According to r2SCAN+rVV10, Fe3PtB2 in #38 has a maximum atomic magnetic moment μ_max of 2.99 Bohr magnetons, a magnetisation μ0M of 0.00 T, a magnitude of the spin polarisation of the Fermi-level density of states of 0.00 % and a magnetic energy difference ΔE = E_other − EFM (lowest-energy other order) of -28 meV per magnetic atom. According to r2SCAN+rVV10, Ta2Se5 in #166 (remark: the magnetic order is undecided) has a maximum atomic magnetic moment μ_max of 0.32 Bohr magnetons, a magnitude of the spin polarisation of the Fermi-level density of states of 0.00 % and a magnetic energy difference ΔE = E_other − EFM (lowest-energy other order) of -2 meV per magnetic atom. According to r²SCAN, Cr2Cu5Ga3 in P4/nmm has a maximum atomic magnetic moment μ_max of 3.30 Bohr magnetons and a magnetic energy difference ΔE = E_other − EFM (lowest-energy other order) of -228 meV per magnetic atom. At the r²SCAN level, TiVMn4Al2 in #123 shows a maximum atomic magnetic moment μ_max of 3.12 Bohr magnetons, a magnetisation μ0M of 0.87 T and a magnitude of the spin polarisation of the Fermi-level density of states of 2 %. According to r²SCAN, Rh2CoSb in I4/mmm has a maximum atomic magnetic moment μ_max of 1.98 Bohr magnetons, a magnetisation μ0M of 0.44 T, a magnitude of the spin polarisation of the Fermi-level density of states of 5 % and a magnetic energy difference ΔE = E_other − EFM (lowest-energy other order) of 110 meV per magnetic atom. In the lab, it shows an ordered moment of 2.24 μB (tetragonal D022 Heusler, single crystal, for Co, 10 K, single-crystal neutron diffraction) and a saturation moment per atom of 0.65 μB (tetragonal D0_22 Heusler, single crystal, 2 K, magnetometry). At the r2SCAN+rVV10 level, CoMn2S3 in #71 shows a maximum atomic magnetic moment μ_max of 4.23 Bohr magnetons, a magnetisation μ0M of 0.00 T and a magnetic energy difference ΔE = E_other − EFM (lowest-energy other order) of -97 meV per magnetic atom. At the r2SCAN+U level, AgCoF5 in C2/c shows a maximum atomic magnetic moment μ_max of 3.05 Bohr magnetons, a magnetisation μ0M of 0.00 T and a magnetic energy difference ΔE = E_other − EFM (lowest-energy other order) of -27 meV per magnetic atom. According to r2SCAN+U, Li2Cu2O3 in C2 has a maximum atomic magnetic moment μ_max of 0.66 Bohr magnetons, a magnetisation μ0M of 0.01 T and a magnitude of the spin polarisation of the Fermi-level density of states of 2 %. At the r2SCAN+U level, Sr3CrF8 in #71 shows a maximum atomic magnetic moment μ_max of 2.93 Bohr magnetons, a magnetisation μ0M of 0.00 T and a magnetic energy difference ΔE = E_other − EFM (lowest-energy other order) of -32.6 meV per magnetic atom. According to r²SCAN, Zr2Nb5WFe11 in #187 (remark: the magnetic order is undecided) has a maximum atomic magnetic moment μ_max of 2.61 Bohr magnetons, a magnetisation μ0M of 0.94 T, a magnitude of the spin polarisation of the Fermi-level density of states of 5 % and a magnetic energy difference ΔE = E_other − EFM (lowest-energy other order) of 0.0 meV per magnetic atom. According to r²SCAN, LiCa6Ni3O12 in #1 (remark: the magnetic order is undecided) has a maximum atomic magnetic moment μ_max of 0.83 Bohr magnetons, a magnetisation μ0M of 0.05 T and a magnetic energy difference ΔE = E_other − EFM (lowest-energy other order) of 0.0 meV per magnetic atom. According to r2SCAN+rVV10, Y4O5 in #12 (remark: the magnetic order is undecided) has a maximum atomic magnetic moment μ_max of 0.31 Bohr magnetons, a magnetisation μ0M of 0.03 T and a magnitude of the spin polarisation of the Fermi-level density of states of 6 %. According to r2SCAN+U, TiRuOsO6 in P42nm has a maximum atomic magnetic moment μ_max of 0.88 Bohr magnetons, a magnetisation μ0M of 0.00 T and a magnitude of the spin polarisation of the Fermi-level density of states of 11 %. According to r²SCAN, BaCr2SnS5 in #2 (remark: the magnetic order is undecided) has a maximum atomic magnetic moment μ_max of 2.80 Bohr magnetons, a magnetisation μ0M of 0.31 T and a magnetic energy difference ΔE = E_other − EFM (lowest-energy other order) of 0.0 meV per magnetic atom. According to r²SCAN, V2NiH6 in C2/m has a maximum atomic magnetic moment μ_max of 1.26 Bohr magnetons, a magnetisation μ0M of 0.00 T, a magnitude of the spin polarisation of the Fermi-level density of states of 0.00 % and a magnetic energy difference ΔE = E_other − EFM (lowest-energy other order) of -145 meV per magnetic atom. At the r²SCAN level, Cu5InO4 in #164 (remark: the magnetic order is undecided) shows a maximum atomic magnetic moment μ_max of 0.56 Bohr magnetons, a magnetisation μ0M of 0.16 T, a magnitude of the spin polarisation of the Fermi-level density of states of 88 % and a magnetic energy difference ΔE = E_other − EFM (lowest-energy other order) of 1 meV per magnetic atom. At the r²SCAN level, Ba5Zr2P3 in #2 (remark: the magnetic order is undecided) shows a maximum atomic magnetic moment μ_max of 0.07 Bohr magnetons, a magnetisation μ0M of 0.01 T and a magnitude of the spin polarisation of the Fermi-level density of states of 3 %. At the r2SCAN+rVV10 level, BiRuO5 in #2 shows a maximum atomic magnetic moment μ_max of 1.31 Bohr magnetons, a magnetisation μ0M of 0.06 T, a magnitude of the spin polarisation of the Fermi-level density of states of 71 % and a magnetic energy difference ΔE = E_other − EFM (lowest-energy other order) of -127 meV per magnetic atom. According to r²SCAN, Ni7B in #62 (remark: the magnetic order is undecided) has a maximum atomic magnetic moment μ_max of 0.80 Bohr magnetons, a magnetisation μ0M of 0.00 T, a magnitude of the spin polarisation of the Fermi-level density of states of 0.00 % and a magnetic energy difference ΔE = E_other − EFM (lowest-energy other order) of -4 meV per magnetic atom. At the r²SCAN level, Na3Sc2TiSe6 in #164 (remark: the magnetic order is undecided) shows a maximum atomic magnetic moment μ_max of 0.87 Bohr magnetons, a magnetisation μ0M of 0.04 T, a magnitude of the spin polarisation of the Fermi-level density of states of 100 % and a magnetic energy difference ΔE = E_other − EFM (lowest-energy other order) of 0.0 meV per magnetic atom. According to r²SCAN, Ti5Fe3C in P4/mmm has a maximum atomic magnetic moment μ_max of 1.33 Bohr magnetons, a magnetisation μ0M of 0.00 T and a magnitude of the spin polarisation of the Fermi-level density of states of 8 %. According to r2SCAN+U, Ag3NiNbO5 in #2 (remark: the magnetic order is undecided) has a maximum atomic magnetic moment μ_max of 1.66 Bohr magnetons, a magnetisation μ0M of 0.17 T and a magnetic energy difference ΔE = E_other − EFM (lowest-energy other order) of -1 meV per magnetic atom. According to r²SCAN, NbRh4Si2 in P42/mnm has a maximum atomic magnetic moment μ_max of 0.52 Bohr magnetons, a magnetisation μ0M of 0.00 T, a magnitude of the spin polarisation of the Fermi-level density of states of 0.00 % and a magnetic energy difference ΔE = E_other − EFM (lowest-energy other order) of -11 meV per magnetic atom. At the HSE06 level, NiScRhO5 in P21/c (remark: the magnetic order is undecided) shows a maximum atomic magnetic moment μ_max of 0.93 Bohr magnetons and a magnetisation μ0M of 0.30 T.